First-principles data

r²SCAN gives Ra2Sc5In3O2 (radium scandium indium oxide) in I4/mmm a bulk modulus of 34 GPa.

r²SCAN gives the (101) surface of TlCu16B15S32 in P-4 (remark: may be polar) a surface energy per unit area of 0.34 J m⁻².

r²SCAN predicts that the Rb-Fe-Co-Ga compound RbFe12Co14Ga4 in P3m1 has a formation energy from the elements of -0.18 eV per atom.

an estimate of Ce³⁺'s light (PBEsol ΔSCF and a learned potential's force constants) gives Sr3Ta2O8 (strontium tantalum oxide) in C2/c an estimated Ce³⁺ Stokes shift of 0.42 eV and a predicted full width at half maximum of each of the two Ce³⁺ emission sub-bands at room temperature of 271 meV.

r²SCAN+U gives CrTa16Mo7O48 in Cm a mass density of 8.53 g cm⁻³ and a decomposition energy (negative if stable) of 134 meV/atom.

r²SCAN gives the Pa-Ni compound PaNi5 in P6/mmm a bulk modulus of 200 GPa.

PBE0 gives Ba7Ca8BeO32 in P1 (nonmagnetic calculation) a formation energy from the elements of -1.87 eV per atom.

HSE06 predicts that Ni3Cr4O9 (nickel chromium oxide) in C2/c has a theoretical energy band gap of 3.99 eV.

HSE06 predicts that La12BiNb3O28 in P1 has a cell volume per atom of 15.5 A^3/atom.

HSE06 predicts that marcasite-type FeSe2 has a theoretical minimum direct energy gap of 2.18 eV.

r²SCAN gives Pr12N7F2 in C2/m a formation energy from the elements of -1.57 eV per atom.

r²SCAN predicts that the Zr-Ta-Tl compound ZrTa2Tl in P4/nmm has a theoretical energy band gap of 0.00 eV.